{"compound": "Li6MgF8", "space_group": "Fm-3m", "system": "-1% biaxial strain in the (110) plane", "method": "PET-MAD-S 1.6 (machine-learned potential)", "strain-induced change in total energy [meV per atom]": 0.782, "mean in-plane normal stress in the tension-positive convention [GPa]": -1.421}
{"compound": "WRuIr2O8", "space_group": "Pmmm", "system": "-1.5% biaxial strain in the (001) plane", "method": "DFT (PBE)", "d_max from Ru to its first coordination shell [Å]": 2.007, "strain component in the direction normal to (001) [%]": 0.835}
{"compound": "Na2Hf3Cl8", "space_group": "R3m", "system": "+1.5% biaxial strain in the (11-20) plane", "method": "rev-vdW-DF2", "remark": "doubtful: the gap is so narrow that the bands may be inverted", "mh* (harmonic average over directions) [m0]": 2.125}
{"compound": "Sn4S3Se5", "space_group": "Cm", "system": "+2% biaxial strain in the (100) plane, other dimensions held", "method": "HSEsol", "calculated smallest valence-to-conduction band gap at the same k-point [eV]": 1.256}
{"compound": "TaNbWC3", "space_group": "P-62c", "method": "DFT (PBE)", "V/N [Å³/atom]": 11.8}
{"compound": "GeSn7", "space_group": "P-43m", "system": "+0.8% uniaxial strain along [110]", "method": "DFT (r2SCAN)", "density of states N(E) averaged over approximately EF ± 0.2 eV [states/eV per atom]": 0.056, "strain-induced change in total energy [meV per atom]": 0.416, "applied uniaxial stress (σ > 0 for tension) [GPa]": 0.537}
{"compound": "α-quartz GeO2", "space_group": "P3121", "method": "HSE06@PBE", "calculated bandgap energy [eV]": 5.26, "measured": "band gap = 6.6 eV (hexagonal, quartz type)"}
{"compound": "rutile TiO2", "space_group": "P42/mnm", "system": "+1% uniaxial strain along [100]", "method": "HSEsol", "calculated smallest valence-to-conduction band gap at the same k-point [eV]": 3.291, "measured": "unstrained TiO2 (rutile, P42/mnm): smallest direct gap = 3.2 eV"}
{"compound": "iron distannide (FeSn2)", "space_group": "Fmmm", "system": "+2% uniaxial strain along [001]", "method": "WC", "density of states N(E) averaged over approximately EF ± 0.4 eV [states/eV per atom]": 0.609, "maximum local spin moment [Bohr magnetons]": 1.882, "measured": "unstrained FeSn2 (tetragonal, I4/mcm): ordered moment = 1.6 μB (for Fe, neutron diffraction)"}
{"compound": "TiMoN2", "space_group": "P-6m2", "system": "+2.4% uniaxial strain along [1-100], other dimensions held", "method": "DFT (PBE)", "density of states N(E) averaged over approximately EF ± 0.2 eV [states/eV per atom]": 0.638, "⟨vF⟩ [10⁵ m/s]": 2.547, "strain-induced change in total energy [meV per atom]": 8.316, "applied uniaxial stress (σ > 0 for tension) [GPa]": 11.77}
{"compound": "Ag2FeNi3O8", "space_group": "R-3m", "method": "MACE-MPA-0 (machine-learned potential)", "remark": "without LO-TO splitting", "maximum zone-center phonon frequency (no LO-TO splitting) [cm⁻¹]": 521}
{"compound": "nickel monosilicide (NiSi)", "space_group": "Pnma", "system": "on the lattice of PtSi", "method": "DFT (PBE)", "mean NN distance [Å]": 2.409, "average of the 10 shortest interatomic distances from the Ni site [Å]": 2.698}
{"compound": "Ba4HfZrTi2O12", "space_group": "I4/mmm", "system": "+1% biaxial strain in the (001) plane, other dimensions held", "method": "DFT (PBEsol)", "mean NN distance [Å]": 2.192, "shortest Zr–X distance (X in the first shell) [Å]": 2.059, "d_max from Zr to its first coordination shell [Å]": 2.120}
{"compound": "W2MoS6", "space_group": "Cm", "system": "+1.2% biaxial strain in the (001) plane", "method": "PBE+D3(BJ)", "d_max from W to its first coordination shell [Å]": 2.415, "strain component in the direction normal to (001) [%]": -0.325}
{"compound": "NaLiTe", "space_group": "Pnma", "method": "HSE06@PBE", "calculated bandgap energy [eV]": 3.21}
{"compound": "LaFeNi4", "space_group": "P-6m2", "system": "+2.25% biaxial strain in the (0001) plane", "method": "RPBE", "density of states N(E) averaged over approximately EF ± 0.2 eV [states/eV per atom]": 0.969, "spin polarization near the Fermi level [%]": -56.30, "maximum local spin moment [Bohr magnetons]": 2.670, "measured": "unstrained LaFeNi4 (alloy, P6/mmm): ordered moment = 2.11 μB (for Fe, 20 K, neutron powder diffraction)"}
{"compound": "TiGeSi2O8", "space_group": "P3m1", "method": "DFT (r2SCAN)", "remark": "doubtful", "CBM effective mass [m0]": 4.88}
{"compound": "SnSi3Ge4", "space_group": "P-43m", "system": "-2% biaxial strain in the (001) plane", "method": "MACE-MPA-0 (machine-learned potential)", "V/N [Å³/atom]": 22.8}
{"compound": "InAl2As3", "space_group": "P3m1", "method": "DFT (PBE)", "elastic stiffness constant C33 [GPa]": 121.4, "elastic stiffness constant C44 [GPa]": 29.98, "ν_VRH": 0.263, "Vickers hardness (empirical model) [GPa]": 5.143, "longitudinal wave speed cL in a polycrystal [km/s]": 4.973, "shear sound speed (polycrystalline) [km/s]": 2.818}
{"compound": "SnGe2Si2", "space_group": "Cm", "system": "+1.5% biaxial strain in the (001) plane, other dimensions held", "method": "DFT (PBEsol)", "strain-induced change in total energy [meV per atom]": 5.230, "mean in-plane normal stress in the tension-positive convention [GPa]": 2.370}
{"compound": "TaRuCoAl", "space_group": "P4mm", "method": "DFT (PBEsol)", "elastic stiffness constant C13 [GPa]": 150.6, "elastic stiffness constant C33 [GPa]": 392.6, "elastic stiffness constant C44 [GPa]": 88.72, "free-carrier plasma energy averaged over all directions [eV]": 3.703, "in-plane Drude plasma frequency [eV]": 4.316, "product of resistivity and electron mean free path, averaged over directions [10⁻¹⁶ Ω m²]": 13.42}
{"compound": "In2GaBAs4", "space_group": "Pm", "method": "DFT-LDA", "remark": "doubtful: it includes the strain energy of another functional's geometry", "formation energy from the elements [eV atom⁻¹]": -0.01}
{"compound": "Mg2ScGa3O8", "space_group": "R-3m", "method": "SevenNet-l3i5 (machine-learned potential)", "V/N [Å³/atom]": 11.2}
{"compound": "Ge2Ga2S5", "space_group": "P-3m1", "method": "DFT-LDA", "V/N [Å³/atom]": 18.3}